Computed values

| formula | space group | functional | theoretical Eg (direct) [eV] | measured |
|---|---|---|---|---|
| BP | P63mc | HSE | 3.82 | BP (F-43m): smallest direct gap = 4.25 eV (film, photo- and electroreflectance) |
| BaTe | Cmcm | HSE | 1.98 | - |
| Sc2Te2S | C2/m | r2SCAN+rVV10 | 1.23 | - |
| Ru3MnMg3Sb3O20 | Cmm2 | HSE | 0.94 | - |
| Bi3S5 | C2/m | r2SCAN+rVV10 | 1.42 | - |
| RuLaSiO5 | Pbam | r2SCAN+rVV10 | 0.36 | - |
| SnAl2O5 | P2/m | r²SCAN | 3.60 | - |
| Au2MgS2 | I41/a | r2SCAN+rVV10 | 2.62 | - |